Simulation summary

At the r²SCAN level, Ni5CuP (P4/mmm) shows a density of states within about 0.2 eV of the Fermi level of 1.029 states/eV per atom.
At the r²SCAN level, Cd1 Hg3 S2 Te3 Zn1 (Pm) (+1% biaxial strain in the (001) plane, other dimensions held) shows a theoretical band gap of 0.00 eV.
According to PBEsol, hcp Ni (P6₃/mmc) has a density of states within about 0.2 eV of the Fermi level of 1.998 states/eV per atom, a mean Fermi velocity of 2.137 10⁵ m/s, a spin polarisation near the Fermi level of -83.10 % and a largest spin moment on one atom of 0.631 μB. Experiment gives Ni (Fm-3m) an ordered moment of 0.6 μB (for Ni, reduced to saturation at 0 K).
At the r²SCAN level, Cd5 S3 Te2 (Imm2) (+1.5% biaxial strain in the (010) plane, other dimensions held) shows an energy relative to the unstrained cell of 3.796 meV/atom and a mean in-plane stress, positive in tension of 1.603 GPa.